| formula | space group | system | theory | remark | result | expt. |
|---|---|---|---|---|---|---|
| WSnS₄ | P3m1, No. 156 | - | PET-OMat-S (machine-learned potential) | doubtful: it includes the strain energy of another functional's geometry | formation energy per atom -0.35 eV/atom | - |
| NbCo₆Ge₄Si₂ | P-6m2, No. 187 | - | PBEsol | - | volume 12.2 Å³ per atom | - |
| Na2TaNbO6 | R3 | +2% biaxial strain in the (0001) plane | HSE06@PBE | - | calculated lowest direct band-gap energy E_dir 4.534 eV | - |
| CaB₆ | Pm-3m, No. 221 | - | PBEsol | - | volume 10.1 Å³ per atom | volume = 10.21 Å³/atom (diffraction) |